[vdW-DF3-opt2] Cd₈SeTe₇ (P3m1): calculated largest energy gap near the Fermi level = 0.314 eV, calculated E_LUMO − E_HOMO = 0.314 eV
[hybrid DFT (HSE06)] SrSnO₃ (C222₁), neutral V(Sr) defect (5-fold site), calculated in a cell of 40 atoms (remark: doubtful): calculated largest energy gap near the Fermi level = 2.297 eV [measured: undoped SrSnO3 (Pnma): band gap 4.1 eV]
[hybrid DFT (HSE06)] α-PbO2-type SnO2 (Pbcn), Re substituting for Sn, 1 in 8: calculated largest energy gap near the Fermi level = 1.730 eV, calculated E_LUMO − E_HOMO = 1.195 eV, total magnetic moment per cell = 3 μB [measured: SnO2 (Pbcn): band gap 3.74 eV (film, optical transmission)]
[hybrid DFT (HSE06)] LiYW₂O₈ (P2/c), S(O) defect (site 3 of 4), with 3.12% sulfur: calculated largest energy gap near the Fermi level = 3.615 eV, calculated E_LUMO − E_HOMO = 3.615 eV
[hybrid DFT (HSE06)] Na₂SrO₂ (P-3m1): calculated largest energy gap near the Fermi level = 4.276 eV, calculated E_LUMO − E_HOMO = 4.276 eV
[DFT-LDA] Rb₂KCu₃As₂ (R-3m), neutral V(Rb) defect, calculated in a cell of 32 atoms: calculated largest energy gap near the Fermi level = 0.969 eV, calculated E_LUMO − E_HOMO = 0.000 eV
[hybrid DFT (HSE06)] Ga3Al4P4As3 (R3m), S substituting for P (site 2 of 4), 1 in 12: calculated largest energy gap near the Fermi level = 1.451 eV, calculated E_LUMO − E_HOMO = 0.000 eV
[hybrid DFT (HSE06)] Cs₂NaScH₆ (Fm-3m), neutral V(H) defect, calculated in a cell of 40 atoms: calculated largest energy gap near the Fermi level = 2.956 eV, calculated E_LUMO − E_HOMO = 1.110 eV, total magnetic moment per cell = 1 μB, largest atomic spin magnetic moment = 0.155 μB